Computed values

AlGaN2 [P3m1] by GGA-PBE (remark: doubtful: it includes the strain energy of another functional's geometry) → formation energy from the elements -1.05 eV per atom
NbO4Y [Cmmm], at 7.5 gigapascals by LDA → conduction-band effective mass 0.83 mₑ
TiAl3-type Pd3V, (001) biaxial strain, ε = +1.2% by revPBE → net magnetization 0.20 μB/atom
C2PtRb2 [P-3m1] by GGA-PBE → formation energy from the elements -0.13 eV per atom
CsKPdBr4 [Pmmm], +6.75% shear strain between [100] and [010] by HSE06 → calculated minimum vertical band gap 2.575 eV
InVC2 [P3m1], P3m1 order with 10% unlike pairs by SevenNet-l3i5 (machine-learned potential) → volume 13.7 Å^3/atom
Ta3V3B8 [Cm], -2.4% biaxial strain in the (001) plane by GGA-PBEsol → electronic DOS in a window of about ±0.4 eV centered on the Fermi energy 0.343 states/eV per atom, E_strain 22.95 meV per atom, average in-plane stress (tensile positive) -16.73 GPa
Cu3Rh [R-3m] by MACE-MPA-0 (machine-learned potential) → Hill shear modulus 62.62 GPa, VRH Young's modulus 165.1 GPa, second-order elastic constant C11 258.4 GPa, second-order elastic constant C12 114.5 GPa, second-order elastic constant C13 89.29 GPa, second-order elastic constant C33 261.8 GPa
SnO2 [C2/m] by r²SCAN → volume 14.0 Å^3/atom; vs experiment: SnO2 (P42/mnm): volume = 11.92 Å³/atom (diffraction)
orthorhombic perovskite FeO3Ti by GGA-PBEsol (remark: not the ground state) → maximum spin magnetic moment on a single atom 3.579 μB; vs experiment: FeO3Ti (R-3): ordered moment = 4 μB (for Fe, approximate, neutron diffraction)
Al2GaInSe6, freestanding sheet, strained +1.2% along both in-plane axes by optB88-vdW → conduction-band effective mass 0.40 mₑ
Ge3NiPd5 [Amm2] by MACE-MPA-0 (machine-learned potential) → volume 15.0 Å^3/atom
Pt2Se6V, freestanding sheet by r²SCAN → E_vac − EF 5.61 eV
Cu3GaN [Pm-3m] by r²SCAN → electronic DOS in a window of about ±0.2 eV centered on the Fermi energy 0.362 states/eV per atom
O9Pb2SnTi3 [P4/mmm] by GGA-PBE → mh* (harmonic average over directions) 0.452 mₑ
Ba2LiMn3O6 [Fmmm] by PBE+U → formation energy from the elements -2.23 eV per atom
AlGaNSb [R3m] by GGA-PBE → volume 19.6 Å^3/atom
Co2Fe3Ni7 [Amm2] by MEAM (force field) (remark: without LO-TO splitting) → highest optical phonon frequency at Γ 306 cm^-1
CGeSi2 [P3m1], at 2 gigapascals by GFN1-xTB (tight binding) → volume 16.3 Å^3/atom
Co3Fe2MnNi6 [Pmm2] by GGA-PBEsol → electronic DOS in a window of about ±0.4 eV centered on the Fermi energy 0.945 states/eV per atom, degree of spin polarisation around EF -22.46 %, maximum spin magnetic moment on a single atom 2.813 μB
ZrSiO4 [Cmmm], at 3 GPa by PET-OMAD-S (machine-learned potential) → volume 10.1 Å^3/atom; vs experiment: ZrSiO4 (I41/amd) at ambient pressure: volume = 10.99 Å³/atom (diffraction)
HfO4Zr [P-4m2] by r²SCAN → volume 11.2 Å^3/atom
MnSe [P63/mmc], -0.5% uniaxial strain along [0001] by LDA → maximum spin magnetic moment on a single atom 3.659 μB
N3Sc2Y [C2/c] by PET-OMat-S (machine-learned potential) → Hill shear modulus 133.3 GPa, VRH Young's modulus 318.4 GPa, maximum zone-centre phonon frequency ω_max of the modelled cell 609.1 cm^-1, energy difference ΔE with respect to the Immm ordered configuration -0.360 meV per atom
O2PbSb [P63/mmc] by LDA (remark: doubtful: it includes the strain energy of another functional's geometry) → formation energy from the elements -1.01 eV per atom
CsCl-type CsBr [Pm-3m], at 2 GPa by r²SCAN → conduction-band effective mass 0.51 mₑ
As2GaIn2Sb [P3m1] by GGA-PBEsol → ρ_calc 5.555 g/cm^3, ⟨dNN⟩ 2.585 angstrom, cell length a 4.308 angstrom, length of lattice vector c 10.62 angstrom, mean bond length between the Sb site and its 4 nearest neighbours 2.757 angstrom
CrSi2 [Fm-3m] by PW91 → net magnetization 0.82 μB/atom
cubic O2Zr [Fm-3m] by r²SCAN → calculated band gap Eg 3.92 eV; vs experiment: band gap = 5.8 eV (cubic fluorite, indirect)
hexagonal CdS by GGA-PBE → calculated band gap Eg 1.10 eV; vs experiment: band gap = 2.4 eV (295 K)
CGe2Si2Zr [Imm2] by SCAN (remark: doubtful: it includes the strain energy of another functional's geometry) → formation energy from the elements 0.06 eV per atom
LaO4Ta [P-4m2] by LDA → calculated band gap Eg 1.95 eV